B5AlAs2Sb4 (space group P3m1)
functional: PBEsol+D3(BJ)
DOS within ~0.4 eV of EF: 0.154 states/eV per atom

SrZn2 (space group Imma), constrained to the SrAl2 lattice
functional: HSE06
DOS within ~0.4 eV of EF: 0.550 states/eV per atom

HfCo2Al (space group I4/mmm)
functional: LDA
DOS within ~0.4 eV of EF: 0.688 states/eV per atom
near-EF spin polarization: 12.71 %
largest on-site spin moment: 0.406 Bohr magnetons

Ir3RhCu (space group Cm)
functional: r²SCAN+D3(BJ)
DOS within ~0.4 eV of EF: 0.919 states/eV per atom

CaPtBi2 (space group P-6m2)
functional: LDA
DOS within ~0.4 eV of EF: 0.546 states/eV per atom

MnBiSbO6 (space group P312)
functional: r²SCAN+SOC
DOS within ~0.4 eV of EF: 0.130 states/eV per atom
largest on-site spin moment: 4.526 Bohr magnetons
highest atom-resolved orbital moment mL in absolute value: 0.003 Bohr magnetons

Y3AlN (space group Pm-3m)
functional: optB86b-vdW
DOS within ~0.4 eV of EF: 0.389 states/eV per atom

Ti3C2Ga (space group P63/mmc)
functional: r²SCAN+rVV10
DOS within ~0.4 eV of EF: 0.275 states/eV per atom

Ba4CaSc3Sb4 (space group I-42m)
functional: vdW-DF3-opt1
remark: doubtful: the average over energy may be far from the value at the Fermi level itself, and can even change the other way
DOS within ~0.4 eV of EF: 1.343 states/eV per atom

TaWMo2S8 (space group P3m1), biaxial ε∥ = +1.5%, (0001) plane
functional: LDA
DOS within ~0.4 eV of EF: 0.187 states/eV per atom

ordered Hf2Te0.5S0.5 (space group Amm2)
functional: PBEsol
DOS within ~0.4 eV of EF: 0.429 states/eV per atom
maximum phonon frequency at Γ (simulation cell): 313.9 cm-1

Y3AgZn2 (space group P4/mmm)
functional: r²SCAN+SOC
DOS within ~0.4 eV of EF: 0.742 states/eV per atom

Ti4SnGeAs2Te4 (space group I-42m), at 3 GPa
functional: BEEF-vdW
DOS within ~0.4 eV of EF: 0.582 states/eV per atom

SrMgZn2Ge2 (space group C2/m)
functional: r²SCAN+D3(BJ)-ATM
DOS within ~0.4 eV of EF: 0.131 states/eV per atom

Ga7NP3Sb3 (space group R3m), on the lattice of Ga7NP3As3
functional: LDA
DOS within ~0.4 eV of EF: 0.134 states/eV per atom

Pb3Ge4 (space group R-3m), constrained to the Sn3Ge4 lattice
functional: PBEsol
DOS within ~0.4 eV of EF: 0.153 states/eV per atom

Zr2In (space group P6_3/mmc)
functional: r²SCAN
DOS within ~0.4 eV of EF: 0.965 states/eV per atom

InAlGa2P2Bi2 (space group Amm2)
functional: optB86b-vdW
DOS within ~0.4 eV of EF: 0.113 states/eV per atom

In2NAs (space group P3m1)
functional: r²SCAN
DOS within ~0.4 eV of EF: 0.116 states/eV per atom

ZrTiVO (space group Immm)
functional: rMS-RPBEl
DOS within ~0.4 eV of EF: 0.760 states/eV per atom

CrAu4 (space group C2/m), biaxial ε∥ = +3%, (001) plane
functional: vdW-DF-C09
DOS within ~0.4 eV of EF: 0.456 states/eV per atom
largest on-site spin moment: 3.574 Bohr magnetons
experimental value: unstrained CrAu4 (Au4X structure, I4/m): ordered moment 3.2 μB (for Cr, literature magnetic measurement)

Mg6Hf2ZrIn3 (space group C2/m), at 2 GPa
functional: HSE06
DOS within ~0.4 eV of EF: 0.350 states/eV per atom

Ti7TaC4 (space group R3m)
functional: optB88-vdW
DOS within ~0.4 eV of EF: 0.615 states/eV per atom

MnFe2Al3 (space group Cmmm)
functional: HSE06
DOS within ~0.4 eV of EF: 0.339 states/eV per atom
near-EF spin polarization: -29.13 %
largest on-site spin moment: 4.105 Bohr magnetons

VCuPd2 (space group P4/mmm)
functional: vdW-DF3-opt2
DOS within ~0.4 eV of EF: 0.873 states/eV per atom

BaBi5 (space group C2/m)
functional: HSE06
DOS within ~0.4 eV of EF: 0.447 states/eV per atom

TaNbTiSnS8 (space group P-1)
functional: r²SCAN+rVV10
DOS within ~0.4 eV of EF: 0.414 states/eV per atom

La2NdYPd4 (space group Cm)
functional: PBEsol
DOS within ~0.4 eV of EF: 1.353 states/eV per atom
near-EF spin polarization: 50.57 %
largest on-site spin moment: 3.121 Bohr magnetons

PdCuSn4 (space group P4/mmm)
functional: r²SCAN
DOS within ~0.4 eV of EF: 0.379 states/eV per atom
maximum phonon frequency at Γ (simulation cell): 159.7 cm-1

ordered NbS0.75Se1.25 (space group P3m1), uniaxial strain ∥ [1-100]: +2.4%, transverse dimensions constant
functional: r²SCAN+rVV10
DOS within ~0.4 eV of EF: 0.711 states/eV per atom

Cu2SiTe3 (space group Cm)
functional: PBEsol
DOS within ~0.4 eV of EF: 0.184 states/eV per atom
maximum phonon frequency at Γ (simulation cell): 350.1 cm-1

Au3PO4 (space group P-3m1)
functional: rVV10
DOS within ~0.4 eV of EF: 0.538 states/eV per atom